Simulation summary

GaS$_2$ in P-1, no. 2, substitutional silicon on the gallium site, 1 out of 12 by r2SCAN+D3(BJ)-ATM => theoretical widest DOS gap near the Fermi level E$_F$ 1.044 eV, theoretical gap between the highest occupied and lowest unoccupied levels 0.000 eV
Cd2ZnSSe2 in Cmc21 by DFT-PBEsol => theoretical widest DOS gap near the Fermi level E$_F$ 0.909 eV, theoretical gap between the highest occupied and lowest unoccupied levels 0.909 eV
kesterite copper zinc germanium sulfide in I-4, no. 82 by DSH => theoretical widest DOS gap near the Fermi level E$_F$ 2.286 eV, theoretical gap between the highest occupied and lowest unoccupied levels 2.286 eV; vs experiment: band gap 2.11 eV (10 K, optical transmission)
MoWSe$_2$Te$_2$ in P-3m1, no. 164, substitutional niobium on the tungsten site, 1 out of 6 by RS-DDH => theoretical widest DOS gap near the Fermi level E$_F$ 0.410 eV, theoretical gap between the highest occupied and lowest unoccupied levels 0.000 eV
Fr2AgBiCl6 in Fm-3m, neutral Cl vacancy, 30-atom cell by revPBE0 (remark: doubtful) => theoretical widest DOS gap near the Fermi level E$_F$ 2.056 eV
Al$_5$Ga$_2$P$_7$ in Imm2, no. 44, substitutional nickel on the gallium site, 1 out of 4 by DD-RSH-CAM (remark: doubtful: the moment doesn't fit the electron count, so bands are partly filled on this k-mesh) => theoretical widest DOS gap near the Fermi level E$_F$ 1.298 eV, theoretical gap between the highest occupied and lowest unoccupied levels 0.000 eV, net magnetic moment of the simulation cell (spin only) 1.5 μB, maximum atom-resolved spin moment 1.680 μB
ilmenite zinc metastannate by r2SCANh => theoretical widest DOS gap near the Fermi level E$_F$ 3.209 eV, theoretical gap between the highest occupied and lowest unoccupied levels 3.209 eV; vs experiment: band gap 3.7 eV (powder, optical absorption)
cation-ordered rock-salt lithium orthoniobate, substitutional strontium on the niobium site, 1 out of 4 by GW (G₀W₀@r2SCAN) => theoretical widest DOS gap near the Fermi level E$_F$ 2.816 eV, theoretical gap between the highest occupied and lowest unoccupied levels 2.736 eV
ZnSr$_2$TeO$_6$ in C2/m, no. 12, substitutional indium on the zinc site, 1 out of 4 by AM05 => theoretical widest DOS gap near the Fermi level E$_F$ 1.442 eV, theoretical gap between the highest occupied and lowest unoccupied levels 0.000 eV; vs experiment: undoped ZnSr2TeO6 (C2/m): band gap 4.14 eV (powder, 298 K, diffuse reflectance)
Mo$_5$S$_6$Se$_4$ in Cm, no. 8, neutral sulfur self-interstitial, 30-atom simulation cell by GFN1-xTB (tight binding) (remark: doubtful: it relaxed to a cell whose proportions differ from the given one's by over 8%) => theoretical widest DOS gap near the Fermi level E$_F$ 0.761 eV, theoretical gap between the highest occupied and lowest unoccupied levels 0.761 eV
SnZrSe$_4$ in Cmc2$_1$, no. 36 by HSE06+D3(BJ) => theoretical widest DOS gap near the Fermi level E$_F$ 1.051 eV, theoretical gap between the highest occupied and lowest unoccupied levels 1.051 eV
As$_2$Se$_3$ (arsenic triselenide) in C2/m, no. 12 by DFT (r2SCAN) => theoretical widest DOS gap near the Fermi level E$_F$ 0.769 eV, theoretical gap between the highest occupied and lowest unoccupied levels 0.769 eV; vs experiment: As2Se3 (amorphous): optical gap 1.8 eV (300 K, optical absorption)